VTiSi (space group No. 129)
functional: MACE-MPA-0 (machine-learned potential)
remark: doubtful: the cell is unstable against strain in DFT
Hill shear modulus: 53.05 GPa
modulus of elasticity (Hill average): 141.1 GPa
C11: 168.8 GPa
C12: 161.8 GPa
C13: 70.43 GPa
C33: 306.0 GPa

Zn₂BaP₂ (space group No. 164)
functional: PET-OMAD-S (machine-learned potential)
Hill shear modulus: 39.83 GPa
modulus of elasticity (Hill average): 98.50 GPa
C11: 120.7 GPa
C12: 25.53 GPa
C13: 36.58 GPa
C33: 122.7 GPa

ZrMg₂GeO₆ (space group No. 146)
functional: rigid-ion Morse (force field)
Hill shear modulus: 105.6 GPa
modulus of elasticity (Hill average): 271.1 GPa
C11: 351.4 GPa
C12: 130.5 GPa
C13: 144.4 GPa
C33: 344.2 GPa

PdPt₇ (space group No. 225)
functional: PET-MAD-S 1.6 (machine-learned potential)
Hill shear modulus: 31.87 GPa
modulus of elasticity (Hill average): 90.98 GPa
C11: 237.8 GPa
C12: 193.9 GPa
C44: 40.91 GPa
Hill-averaged Poisson ratio: 0.427

TaYb₆O₁₂ (space group No. 148)
functional: MACE-MPA-0 (machine-learned potential)
remark: doubtful: this method may have relaxed the cell to another structure than the given one
Hill shear modulus: 31.44 GPa
modulus of elasticity (Hill average): 83.49 GPa
C11: 147.8 GPa
C12: 74.78 GPa
C13: 47.52 GPa
C33: 109.4 GPa

PtAgSr₆ (space group No. 143)
functional: PET-OMat-S (machine-learned potential)
Hill shear modulus: 10.11 GPa
modulus of elasticity (Hill average): 25.44 GPa
maximum zone-centre phonon frequency ω_max of the modelled cell: 136.6 1/cm
energy relative to the ordered R-3 structure: 4.596 meV per atom
Hill-averaged Poisson ratio: 0.257
speed of sound (longitudinal, polycrystalline): 2.850 km/s

NbMoCN (space group No. 12)
functional: MACE-MPA-0 (machine-learned potential)
Hill shear modulus: 69.01 GPa
modulus of elasticity (Hill average): 188.9 GPa
Hill-averaged Poisson ratio: 0.368
speed of sound (longitudinal, polycrystalline): 6.352 km/s
S-wave velocity of the polycrystalline material: 2.899 km/s
elastic-constant Debye temperature TD: 439.2 K

AlGaInAs₃ (space group No. 107)
functional: PET-MAD-S 1.6 (machine-learned potential)
Hill shear modulus: 37.64 GPa
modulus of elasticity (Hill average): 95.87 GPa
C11: 138.4 GPa
C12: 66.09 GPa
C13: 33.21 GPa
C33: 107.4 GPa

NbSn₂Al₃Ca₃O₁₄ (space group No. 150)
functional: MACE-MPA-0 (machine-learned potential)
remark: doubtful: the cell is unstable against strain in DFT
Hill shear modulus: 28.28 GPa
modulus of elasticity (Hill average): 77.02 GPa
C11: 113.8 GPa
C12: 77.36 GPa
C13: 68.55 GPa
C33: 198.0 GPa

AuRbH₂S₂ (space group No. 6)
functional: SevenNet-l3i5+D3(BJ) (machine-learned potential)
remark: doubtful: it relaxed to a cell whose proportions differ from the given one's by over 8%
Hill shear modulus: 6.53 GPa
modulus of elasticity (Hill average): 17.17 GPa
Hill-averaged Poisson ratio: 0.314
speed of sound (longitudinal, polycrystalline): 2.270 km/s
S-wave velocity of the polycrystalline material: 1.181 km/s
elastic-constant Debye temperature TD: 143.5 K

Mg4Pt3Al (space group P4/mmm)
functional: PET-OMat-S (machine-learned potential)
Hill shear modulus: 49.17 GPa
modulus of elasticity (Hill average): 127.4 GPa
C11: 151.4 GPa
C12: 80.62 GPa
C13: 83.86 GPa
C33: 135.4 GPa

AlInCl6 (space group C2/c)
functional: MACE-MPA-0+D3(BJ) (machine-learned potential)
Hill shear modulus: 10.26 GPa
modulus of elasticity (Hill average): 25.91 GPa
Hill-averaged Poisson ratio: 0.263

Sn₄MgSe₅ (space group No. 87)
functional: SOGGA
Hill shear modulus: 27.49 GPa
modulus of elasticity (Hill average): 70.88 GPa
C11: 126.7 GPa
C12: 32.42 GPa
C13: 13.28 GPa
C33: 133.5 GPa

β-yttrium disilicate
functional: r2SCAN meta-GGA
Hill shear modulus: 62.60 GPa
modulus of elasticity (Hill average): 164.7 GPa
Hill-averaged Poisson ratio: 0.316
speed of sound (longitudinal, polycrystalline): 7.616 km/s
S-wave velocity of the polycrystalline material: 3.954 km/s
observed: shear modulus = 65 GPa, Young's modulus = 188 GPa (beta (type C), ceramic, 300 K, nanoindentation), Poisson's ratio = 0.32

NiPtBa₄ (space group No. 12)
functional: PET-OMat-S (machine-learned potential)
Hill shear modulus: 6.82 GPa
modulus of elasticity (Hill average): 17.25 GPa
Hill-averaged Poisson ratio: 0.265
speed of sound (longitudinal, polycrystalline): 2.081 km/s
S-wave velocity of the polycrystalline material: 1.178 km/s
elastic-constant Debye temperature TD: 109.5 K

VCo2 (space group Immm), on the lattice of VPt2
functional: PET-OMat-S (machine-learned potential)
Hill shear modulus: 43.06 GPa
modulus of elasticity (Hill average): 112.7 GPa
Hill-averaged Poisson ratio: 0.309
speed of sound (longitudinal, polycrystalline): 4.951 km/s
S-wave velocity of the polycrystalline material: 2.603 km/s
elastic-constant Debye temperature TD: 353.7 K